Simulation summary

crystal & space group & case & experiment & theory & remark & cell volume per atom [A^3/atom] \\
\hline
L12 PtNi$_3$ & - & - & - & WC & - & 11.7 \\
Bi2TeI & R-3m & -0.8% biaxial strain in the (0001) plane & - & DFT-LDA & - & 35.5 \\
Zn$_4$NiCuGa$_2$ intermetallic & P4/mmm & - & - & r²SCAN & - & 13.9 \\
CrAl intermetallic & Fd$\bar{3}$m & -1.5% biaxial strain in the (110) plane & - & PET-OMat-S (machine-learned potential) & - & 12.8 \\
tantalum nickel phosphide TaNiP & Pnma & - & - & PET-OMat-S (machine-learned potential) & - & 13.0 \\
ZnAl$_4$As$_4$S & R3m & -3.6% biaxial strain in the (0001) plane & - & GGA-PBEsol & - & 21.0 \\
Ag$_7$Cu intermetallic & P4/mmm & +1% biaxial strain in the (110) plane & - & GFN1-xTB (tight binding) & - & 18.4 \\
C$_6$H$_{10}$Cl$_4$N$_4$Pt & P$\bar{1}$ & at 1.5 GPa & C6H10Cl4N4Pt (P-1) at ambient pressure: volume 12.77 Å³/atom (293 K, diffraction) & r2SCAN+D3(BJ) & - & 11.3 \\
lead tin sulfide Pb$_2$SnS$_3$ & Immm & - & - & SevenNet-l3i5 (machine-learned potential) & - & 26.4 \\
C$_3$H$_9$ClSi & P2$_1$/m & at 4 GPa & - & r2SCAN+D3(BJ) & - & 8.6 \\
beta-BeO & - & +1% biaxial strain in the (001) plane & unstrained BeO (P42/mnm): volume 6.97 Å³/atom (diffraction) & GGA-PBEsol & - & 7.3 \\
La$_3$Cu$_4$Ga$_4$ intermetallic & I$\bar{4}$3m & - & - & r²SCAN & - & 20.0 \\
indium oxide In$_3$O & P6$_3$22 & - & - & r²SCAN & - & 21.0 \\
platinum palladium cobalt silicide PtPdCo$_6$Si$_4$ & Pm & - & - & GGA-PBEsol & - & 11.3 \\
CaCuTe2 & P4/mmm & - & - & WC & - & 26.1 \\
cubic antiperovskite Ba$_3$SnO & - & - & volume 32.34 Å³/atom (diffraction) & r²SCAN & - & 32.6 \\
ZrCd$_2$ intermetallic & I4$_1$/amd & -1.5% biaxial strain in the (001) plane & - & GGA-PBEsol & - & 20.4 \\
C9H8BrNO2 & P-1 & at 4 GPa & C9H8BrNO2 (P-1) at ambient pressure: volume 11.08 Å³/atom (296 K, diffraction) & r2SCAN+D3(BJ) & doubtful: the cell isn't fully relaxed & 8.6 \\
SiSe$_2$ & Ibam & +0.75% uniaxial strain along [100] & unstrained SiSe2 (Ibam): volume 28.25 Å³/atom (diffraction) & rev-vdW-DF2 & doubtful: it relaxed to a cell whose proportions differ from the given one's by over 8% & 27.7 \\
yttrium phosphide YP$_5$ & P2$_1$/m & +3% uniaxial strain along [100] & - & r²SCAN & - & 20.8 \\
Mg$_4$La$_2$PtAg intermetallic & Amm2 & - & - & DFT-LDA & - & 22.8 \\
C$_7$H$_{11}$NO$_5$ & P$\bar{1}$ & -2% uniaxial strain along [010] & unstrained C7H11NO5 (P-1): volume 9.05 Å³/atom (295 K, diffraction) & rVV10 & - & 8.6 \\
silver copper sulfide Ag$_3$CuS$_2$ & I4$_1$/a & -0.8% biaxial strain in the (001) plane & unstrained Ag3CuS2 (I41/amd): volume 18.41 Å³/atom (diffraction) & r²SCAN & - & 19.1 \\
In3GaSe4 & P3m1 & -2.4% uniaxial strain along [11-20] & - & r2SCAN+D3(BJ) & - & 27.9 \\